Computed values

CdZn2S2Te (P3m1) by PBEsol+D3(BJ) (remark: doubtful: it includes the strain energy of another functional's geometry) → E_form -0.55 eV/atom
Y3Ru2Au (P4/mmm) by PBEsol → E_form -0.50 eV/atom
PtV2Te6 (C2/m) by HSE06+D3(BJ) (remark: doubtful: it includes the strain energy of another functional's geometry) → E_form -0.47 eV/atom
TiTaW4 (Cmmm) by PBEsol → E_form -0.10 eV/atom
rhombohedral Ni3Se2 (R32) by MACE-MPA-0 (machine-learned potential) → E_form -0.25 eV/atom; vs measured: formation enthalpy = -179.5 kJ/mol (298.15 K, direct reaction calorimetry)
Ag2SnTe3 (Fdd2) by r2SCAN → E_form -0.16 eV/atom
Sr2AlGeAs (P21/m) by r2SCAN → E_form -0.85 eV/atom
ZrNiGe (P4/nmm) by r²SCAN+rVV10 → E_form -0.81 eV/atom
Y3CuSiS7 (P63) by r²SCAN+rVV10 (remark: doubtful: it includes the strain energy of another functional's geometry) → E_form -1.88 eV/atom
Hf3Ti4CN6 (R3m) by r2SCAN → E_form -1.79 eV/atom
Cr3Pt2Au3 (Cmmm) by LDA (remark: not the ground state; doubtful: it includes the strain energy of another functional's geometry) → E_form 0.30 eV/atom
Sb2SSeI2 (Pm) by HSE06+D3(BJ) (remark: doubtful: it includes the strain energy of another functional's geometry) → E_form -0.45 eV/atom
Ge5Si (P21/m) by PBEsol → E_form 0.01 eV/atom
Ba3Pt4Sn4 (I-43m) by PET-OMAD-S (machine-learned potential) → E_form -0.74 eV/atom
Nb4InTe4Se4 (F-43m) by HSE06 (remark: doubtful: it includes the strain energy of another functional's geometry) → E_form -0.76 eV/atom
Hg4Zn5CdS6Te4 (Cm) by PBEsol → E_form -0.38 eV/atom
Ta2TiCr3P3 (Amm2) by HSE06 → E_form -0.61 eV/atom
wurtzite InSb by optPBE-vdW (remark: doubtful: it includes the strain energy of another functional's geometry) → E_form -0.08 eV/atom; vs measured: InSb (F-43m): formation enthalpy = -30.5 kJ/mol
WMoSSe3 (P2/m) by r²SCAN+rVV10 (remark: doubtful: it includes the strain energy of another functional's geometry) → E_form -0.76 eV/atom
RuCo2Ni2RhAl6 (Pmm2) by BLYP (remark: doubtful: it includes the strain energy of another functional's geometry) → E_form -0.69 eV/atom
LaPt3Au (Imm2) by PBEsol → E_form -0.48 eV/atom
TiTe (Pnma) by LDA (remark: doubtful: it includes the strain energy of another functional's geometry) → E_form -0.74 eV/atom
Cd2ZnTe3 (C2) by HSE06 → E_form -0.60 eV/atom
HfZr4Zn5 (P4/mmm) by SOGGA (remark: doubtful: it includes the strain energy of another functional's geometry) → E_form -0.28 eV/atom